Simulation summary

At the DD-r2SCANH with spin-orbit coupling level, ZnGa$_2$TiN$_4$ (P3m1, trigonal) shows an excess of the least direct gap over the band gap by DD-r2SCANH of 0.21 eV.
At the r2SCAN+rVV10 level, Rb$_7$Au$_3$W$_2$O$_8$ (Cm, monoclinic) shows a formation energy of -1.63 eV/atom.
According to DFT-r2SCAN, AlTaO4 (Cmmm) has a formation energy of -3.15 eV/atom.
At the DFT-HSE06 level, γ-stannous fluoride (P4$_1$2$_1$2, tetragonal) shows a theoretical least direct gap of 4.90 eV.
According to DFT-HSE06, B1 lithium chloride has a theoretical band gap of 7.90 eV. When it is measured, the band gap is 9.5 eV (approximate, exciton absorption not clearly separated, optical absorption).
At the DFT-r2SCAN level, Ba$_2$Pd$_4$Sb$_2$Te (P-3m1, trigonal) shows a formation energy of -0.97 eV/atom.
According to DFT-PBEsol, Mo$_6$Be$_2$C$_7$ (R-3m, rhombohedral) has a mean linear thermal expansion at 300 K in the full quasi-harmonic approximation by PBEsol of 4.2 10⁻⁶/K and a share of the other modes' expansion at 300 K that stiffening modes cancel, by PBEsol of 0.0 %.
According to DFT-r2SCAN, Ba$_2$Sr$_2$Ti$_3$GeO$_{12}$ (R-3m, rhombohedral) has an electronic permittivity by r2SCAN of 4.86.
According to DFT-HSE06, Ba2ScPaO6 (R-3) has a theoretical least direct gap of 5.44 eV.
At the DFT-HSE06 level, Li$_2$ZnSiS$_4$ (I-4, tetragonal) shows a magnetic moment of 0.00 μB/atom.
According to r2SCAN with spin-orbit coupling, RbZn$_2$AsTe (I4mm, tetragonal) has a split-off energy of the valence edge in r2SCAN of 0.524 eV, a spin splitting at the valence edge in r2SCAN of 0.000 meV, a Rashba coefficient of the valence edge in r2SCAN of 0.02 eV Å, a spin splitting at the conduction edge in r2SCAN of 0.000 meV and a Rashba coefficient of the conduction edge in r2SCAN of 0.01 eV Å.
According to PBEsol with the coupling to phonons, HfZnAl (Imma) has a Sommerfeld coefficient γ of 6.15 mJ/(mol K²).
According to DFT-HSE06, FeGeSe$_2$ (Pmn2$_1$, orthorhombic) has a theoretical least direct gap of 1.37 eV.
According to DFT (LDA), Cs2SeI4 (I4/mmm) has a magnetic moment of 0.00 μB/atom.
According to DFT-r2SCAN, SrHgIn (P6$_3$/mmc, hexagonal) has a magnetic moment of 0.00 μB/atom.
According to HSE06, on the structure from PBEsol, phosphorus oxynitride (Ima2, orthorhombic) has an electronic permittivity in HSE06 of 2.88.
According to r2SCAN+rVV10, LuRuH (P4/mmm, tetragonal) has a magnetic moment of 0.00 μB/atom.
According to DFT-r2SCAN, SrSn$_3$ (R3m, rhombohedral) has an energy above competing phases of 60 meV/atom.
According to DFT-r2SCAN, NbPd$_2$ (Immm, orthorhombic) has a density of 10.87 g/cm³, an energy above competing phases of -34 meV/atom, a cohesive energy of 5.31 eV/atom and a states at Fermi level of 0.58 per eV per atom.
According to DFT-r2SCAN, Sc2O2(OH)F (Pm) has a density of 3.47 g/cm³, an energy above competing phases of 47 meV/atom and a cohesive energy of 6.14 eV/atom.
According to DFT-r2SCAN, RbNa(BF$_4$)$_2$ (P-3, trigonal) has a magnetic moment of 0.00 μB/atom.
According to r2SCAN+rVV10, potassium hexafluoroarsenate (P312, trigonal) has a volume of 16.4 Å³/atom. Experiment gives KAsF6 (R-3) a volume of 14.17 Å³/atom (291 K, diffraction).
According to r2SCAN, from the optical spectrum, Ca2Pt2Ga (C2/c) has a plasma energy of the free electrons of 2.57 eV.
According to DFT-r2SCAN, KSbSe$_2$ (R-3m, rhombohedral) has a theoretical band gap of 0.94 eV.
According to r2SCAN, static, by perturbation theory, GeHPO$_3$·H$_2$O (P1, triclinic) has a powder-averaged static d of 1.34 pm/V and a largest static d for like polarisations of 2.41 pm/V.
At the DFT-PBEsol level, CdSn$_3$P$_8$ (R-3, rhombohedral) shows a shear modulus of 35 GPa and a Young's modulus of 91 GPa.
At the r2SCAN+rVV10 level, LiSbTe$_2$ (R-3m, rhombohedral) shows a density of 5.66 g/cm³, an energy above competing phases of 19 meV/atom and a cohesive energy of 2.84 eV/atom.
At the DFT-r2SCAN level, lithium orthoniobate (P6$_3$mc, hexagonal) shows a formation energy of -2.61 eV/atom.
At the PBEsol, Reuss's bound at 300 K level, ScNiC$_2$ (P4/nmm, tetragonal) shows a Reuss bulk modulus at 300 K by PBEsol of 190 GPa.
According to DFT-r2SCAN, La3Mg2Ag3Cd (Amm2) has a magnetic moment of 0.00 μB/atom.
At the r2SCAN+rVV10 level, PtSnS (R3) shows a density of 9.94 g/cm³, an energy above competing phases of -118 meV/atom and a cohesive energy of 4.90 eV/atom. In the lab, PtSnS (orthorhombic) shows a density of 10.06 g/cm³ (X-ray density).
According to DFT-r2SCAN, Zn$_5$Al (P6$_3$/mmc, hexagonal) has a magnetic moment of 0.00 μB/atom.